[HSE06] MoO₃ (P2₁/c): theoretical minimum direct energy gap = 3.31 eV, crystal density = 4.66 g cm⁻³; vs observed: MoO3 (Pnma): density 4.7 g/cm³ (given as relative density); MoO3 (orthorhombic alpha-MoO3, Pnma): smallest direct gap 3.2 eV (nanostructure, diffuse reflectance spectroscopy)